First-principles data

1. hexagonal Ba₂Sr(CO₃)₃ [P6₃mc, no. 186]: HSE06 hybrid DFT calculated least direct gap 6.12 eV
2. orthorhombic CaVO₃ [Pnma, no. 62]: HSE06 hybrid DFT calculated least direct gap 1.70 eV
3. monoclinic GaV₃O₉ [C2/c, no. 15]: HSE06 hybrid DFT calculated least direct gap 3.99 eV, calculated band gap with spin-orbit coupling 3.95 eV
4. VTe4 [P4/mcc]: HSE06 hybrid DFT calculated least direct gap 0.64 eV, calculated band gap with spin-orbit coupling 0.26 eV
5. CdZnGe2As4 [I-4]: HSE06 hybrid DFT calculated least direct gap 0.68 eV, density 5.38 g/cm³, energy above competing phases 9 meV/atom
6. orthorhombic Bi₂SiO₅ [Cmc2₁, no. 36]: HSE06 hybrid DFT calculated least direct gap 4.02 eV, calculated band gap with spin-orbit coupling 3.65 eV
7. monoclinic Y₂MgZrO₆ [P2₁/c, no. 14]: r2SCAN meta-GGA calculated least direct gap 5.28 eV
8. tetragonal Si₂BP [I4̄2d, no. 122]: HSE06 hybrid DFT calculated least direct gap 0.94 eV
9. trigonal Te [P3₁21, no. 152]: HSE06 hybrid DFT calculated least direct gap 0.63 eV [lab value: band gap = 0.33 eV]
10. monoclinic Na₂AlH₅ [C2/c, no. 15], spin-unpolarized: r2SCAN+rVV10 calculated least direct gap 3.50 eV
11. monoclinic CaV₂(PO₄)₂ [C2/c, no. 15]: r2SCAN+U calculated least direct gap 2.28 eV
12. tetragonal NaGaTe₂ [I4/mcm, no. 140]: HSE06 hybrid DFT calculated least direct gap 1.04 eV, calculated band gap with spin-orbit coupling 0.76 eV